DFT results

compound  symmetry  system  method  remark  atomic volume [Å^3/atom]  observed
MoZr$_{2}$Se$_{6}$  C2/m  -  rVV10  not the ground state  24.2  -
Mn  Fm-3m  at 6 GPa  PET-OMat-S (machine-learned potential)  -  10.6  Mn (I-43m) at ambient pressure: volume 12.21 Å³/atom (298 K, diffraction)
Zn$_{2}$SSe  P6$_{3}$mc  (0001) biaxial strain, ε = +1%  PBE  -  22.2  -
InB$_{5}$P$_{2}$Sb$_{4}$  P3m1  -  PBEsol  -  17.9  -
θ-tantalum(III) nitride  P$\bar{6}$m2  -  PBEsol  -  10.7  volume 10.78 Å³/atom (diffraction)
ReSSe  P6$_{3}$mc  P = 1 GPa  rev-vdW-DF2  -  18.2  -
Ti4Co7Ge3Si3  R3m  -1% biaxial strain in the (0001) plane  PBEsol  -  12.2  -
Co2RuSi6  Immm  -  LDA  -  13.1  -